Simulation summary

Zr2Ag (I4/mmm, tetragonal) by DFT-PBEsol -> V/N 20.6 A^3/atom [measured: volume 21.08 Å³/atom (diffraction)]
NbVO5 (Cm) by DFT-PBE -> V/N 13.7 A^3/atom
ordered ZnS0.5Se0.5 (P3m1, trigonal), +3% biaxial strain in the (11-20) plane by DFT-r2SCAN -> V/N 21.9 A^3/atom
Au3CuSn4 (C2/m, monoclinic), -3% biaxial strain in the (001) plane by PET-OMAD-S (machine-learned potential) -> V/N 21.0 A^3/atom
Pb2TiTaO6 (P4/mmm, tetragonal) by DFT-r2SCAN -> V/N 12.9 A^3/atom
Ga2S3 (R-3c, rhombohedral) by PET-OMAD-S (machine-learned potential) -> V/N 18.0 A^3/atom [measured: Ga2S3 (Cc): volume 21.34 Å³/atom (294 K, diffraction)]
mohite (Cu2SnS3), +1.2% biaxial strain in the (001) plane by DFT-r2SCAN -> V/N 20.3 A^3/atom [measured: unstrained Cu2SnS3 (Cc): volume 20.11 Å³/atom (diffraction)]
TaW3 (Pm-3n), +1% biaxial strain in the (110) plane by DFT-PBEsol -> V/N 16.6 A^3/atom
ordered Ga0.75Al0.25As (Pmm2, orthorhombic), +2% uniaxial strain along [100] by GFN1-xTB (tight binding) -> V/N 23.6 A^3/atom
Bi2SeTe2 (Cm, monoclinic) by PBE+D3(BJ) -> V/N 30.8 A^3/atom
perovskite KZnF3 by DFT-PBE -> V/N 14.0 A^3/atom [measured: volume 13.29 Å³/atom (diffraction)]
PbCdSTe (P4/mmm, tetragonal), at 0.5 GPa by DFT-PBEsol -> V/N 26.6 A^3/atom
Cu3In2AlO6 (C2/m, monoclinic), at 12 GPa by AM05 -> V/N 11.6 A^3/atom
WC (Fm-3m, cubic) by DFT-PBE -> V/N 10.5 A^3/atom [measured: WC (P-6m2): volume 10.38 Å³/atom (diffraction)]
PtCo2Pd5 (Pm, monoclinic) by DFT-PBEsol -> V/N 13.7 A^3/atom
Na3AgO (Pm-3m, cubic), -0.8% biaxial strain in the (001) plane by MACE-MPA-0 (machine-learned potential) -> V/N 20.7 A^3/atom
InVC2 (P63mc, hexagonal) by DFT-PBE -> V/N 14.2 A^3/atom
HfWN (Cm) by DFT (LDA) -> V/N 13.0 A^3/atom
Hf4Ti3N7 (R-3m, rhombohedral), +3% uniaxial strain along [0001] by MACE-MPA-0 (machine-learned potential) -> V/N 10.9 A^3/atom
AgBiO2 (Pmc21, orthorhombic), +1% biaxial strain in the (001) plane by DFT-PBE -> V/N 16.9 A^3/atom
TiNb5N6 (Cmmm, orthorhombic) by DFT-PBE -> V/N 10.6 A^3/atom
Ge2Bi2SeSTe3 (Cm, monoclinic), at 8 GPa by MACE-MPA-0 (machine-learned potential) -> V/N 25.7 A^3/atom
LiMg2 (P-6m2) by PET-OMat-S (machine-learned potential) -> V/N 21.6 A^3/atom
ordered Cs0.5Rb0.5Cl4 (Pc, monoclinic), -1.5% biaxial strain in the (100) plane by MACE-MPA-0 (machine-learned potential) -> V/N 34.7 A^3/atom
ordered YIn0.5Ga0.5Se3 (P-6m2, hexagonal) by DFT-PBEsol -> V/N 26.9 A^3/atom
Cu3Au-type PdCu3 by DFT (LDA) -> V/N 11.8 A^3/atom [measured: volume 12.56 Å³/atom (diffraction)]
BaNiO3-type BaTiS3, -1% uniaxial strain along [1-100] by SevenNet-0+D3(BJ) (machine-learned potential) -> V/N 22.2 A^3/atom [measured: unstrained BaTiS3 (P63/mmc): volume 22.92 Å³/atom (diffraction)]
AuCuSnBi (P3m1, trigonal) by PET-OMat-S (machine-learned potential) -> V/N 22.9 A^3/atom
Y3ScCu4 (Im-3m, cubic) by DFT (LDA) -> V/N 18.5 A^3/atom
LiAgO (I4/mmm), started as I-4m2 by SevenNet-0 (machine-learned potential) -> V/N 13.9 A^3/atom
rutile HfO2 (P42/mnm, tetragonal) by DFT-PBE -> V/N 12.8 A^3/atom [measured: HfO2 (P21/c): volume 11.53 Å³/atom (diffraction)]
Si (C2/m, monoclinic), +1.2% uniaxial strain along [100] by DFT-PBE -> V/N 21.5 A^3/atom [measured: unstrained Si (Fd-3m): volume 20.02 Å³/atom (298 K, diffraction)]